Crystal	Symmetry	Functional	Volume [Å³/atom]	expt.
trigonal Ga$_2$AlN$_3$ (gallium aluminum nitride)	P3m1	DFT (PBEsol)	11	-
tetragonal NiCu$_2$ intermetallic	I4/mmm	DFT (PBEsol)	11	-
orthorhombic AuHO$_2$	Pmn2$_1$	MACE-MPA-0 (machine-learned potential)	10	-
monoclinic Zn$_4$SeTe$_3$	Cm	PET-MAD-S 1.6 (machine-learned potential)	27	-
zinc-blende GaSb	-	PET-OMAD-S (machine-learned potential)	29	-
rhombohedral NaLiNb$_2$O$_6$ (sodium lithium niobium oxide)	R3	DFT (PBE)	12	-
half-Heusler SnAuSc	F-43m	SCAN	22	volume 22.04 Å³/atom (diffraction)
hexagonal Sn$_2$KAsBr$_2$	P-6m2	MACE-MPA-0 (machine-learned potential)	32	-
orthorhombic Sc$_2$PBr$_2$Cl	Pmmm	DFT (PBE)	25	-
CaAg4Bi2	R-3m	MACE-MPA-0 (machine-learned potential)	24	-
monoclinic Y$_2$Sc$_3$AlN$_6$ (yttrium scandium aluminum nitride)	C2/m	r2SCAN meta-GGA	12	-
monoclinic Pd$_2$Au$_3$Ag intermetallic	C2/m	EAM (force field)	16	-
tetragonal ZrTi$_3$O$_8$ (zirconium titanium oxide)	I-42m	rigid-ion Morse (force field)	11	-
monoclinic Sc$_2$TaNbO$_8$ (scandium tantalum niobium oxide)	P2	MACE-MPA-0 (machine-learned potential)	12	-
tetragonal Zr$_3$SnO$_8$ (zirconium tin oxide)	I-42m	rigid-ion Morse (force field)	11	-
tetragonal GaAlP$_2$ (gallium aluminum phosphide)	P-4m2	DFT (PBE)	21	-